* ordered CuIn0.25Ga0.25Al0.5S2 [No. 38]: PET-OMat-S+D3(BJ) (machine-learned potential) E_form -0.73 eV/atom
* ordered Mg0.5Cd0.5Y3Sn2 [No. 123]: HSE cell volume per atom 26.8 Å^3/atom
* alpha-CF4 [No. 15]: r2SCAN+rVV10 cell volume per atom 11.9 Å^3/atom [experimental value: volume 13.32 Å³/atom (diffraction)]
* TiRuRhAl [F-43m], -1.2% biaxial strain in the (110) plane: PET-MAD-S 1.6 (machine-learned potential) strain energy 4.857 meV/atom, average in-plane normal stress (+ tensile, − compressive) -4.753 GPa